DFT (PBEsol) gives Mg5CdO6 in Cm a conduction-band effective mass of 0.32 m₀.
DFT (PBE) gives trigonal Al₅GaN₆ in P31m a hole eff. mass (directional harmonic avg.) of 0.637 m₀, a polycrystalline shear modulus in the Voigt-Reuss-Hill approximation of 117.4 GPa, a Young's modulus (Voigt–Reuss–Hill average) of 291.9 GPa, an elastic constant C11 of 363.4 GPa and an elastic constant C12 of 124.4 GPa.
DFT (PBEsol) predicts that orthorhombic ZrGeO₄ (zirconium germanate) in Cmmm has a conduction-band effective mass of 0.36 m₀.
PBE0 gives trigonal SnZrSSe₃ in P3m1 a calculated energy gap of 1.8 eV.
MACE-MPA-0 (machine-learned potential) predicts that tetragonal ordered CaZr₀.₅Hf₀.₅O₃ in P4/mmm has a ΔE_f of -3.3 eV atom⁻¹.
GW (G₀W₀@PBE) predicts that trigonal ordered MoS₀.₅SeTe₀.₅ in P3m1 (shear strain of +4.5% between the [112̄0] and [0001] directions) (remark: doubtful) has a calculated smallest direct gap of 1.359 eV.
WC gives tetragonal CuAl₃ in P4/mmm a density of states within about 0.2 eV of the Fermi energy of 0.294 states/eV per atom.
DFT (PBE) gives an ultrathin sheet of VS₂ (vanadium disulfide) (uniaxial Δa/a_0 = -1.5%, with a the shortest lattice vector) a maximum site-projected spin moment of 0.922 Bohr magnetons, a strain-induced change in total energy of 2.060 meV atom⁻¹ and a σ_2D (uniaxial, tensile positive) of -1.452 N/m.
DFT (PBEsol) gives rhombohedral Ta₄WC₅ in R3̄m a ΔE_f of -0.5 eV atom⁻¹.
DFT (PBEsol) predicts that Co2Cu3 in R-3m has a net spin moment of 0.6 μB per atom.
PET-OMAD-S (machine-learned potential) predicts that monoclinic ordered Hg₀.₂₅Zn₀.₇₅S in Pm ((010) in-plane biaxial strain of +3%, no out-of-plane cell relaxation) has a strain-induced change in total energy of 18.08 meV atom⁻¹ and an average in-plane stress (tensile positive) of 4.396 GPa.
DFT (PBEsol) gives hexagonal BaHfNi₄Al₆ in P6/mmm (-1% strain applied along the [11̄00] axis) a lattice parameter a of 5.240 angstrom, a unit cell dimension c of 7.939 angstrom, a crystal density of 6.218 g cm⁻³, a nearest-neighbor distance averaged over all atoms of 2.548 angstrom, a minimum distance from Ni to its nearest neighbors of 2.431 angstrom and a longest Ni–X distance (X = first-shell neighbor) of 2.572 angstrom.
DFT (PBEsol) predicts that tetragonal CsO2 in I4/mmm (-3.6% biaxial strain in the (001) plane, other dimensions held) has a frequency of the lowest Γ-point optical mode (negative values denote imaginary frequencies) of 162.2 1/cm.
Tersoff (force field) gives wurtzite ZnO in P63mc (-1.5% biaxial strain in the (0001) plane) (remark: without LO-TO splitting) a top zone-centre optical mode of 677 1/cm. In the lab, ZnO (P63mc) shows a highest zone-centre phonon of 552 cm⁻¹ (the silent B1 mode, at 10 K, by inelastic neutron scattering, on a single crystal).
DFT (PBEsol) gives cubic perovskite cesium cadmium fluoride in Pm3̄m (remark: doubtful) a hole eff. mass (directional harmonic avg.) of 1.051 m₀.
MACE-MPA-0 (machine-learned potential) predicts that trigonal AlB₂P₂As in P3m1 has a bulk modulus K of 99 GPa.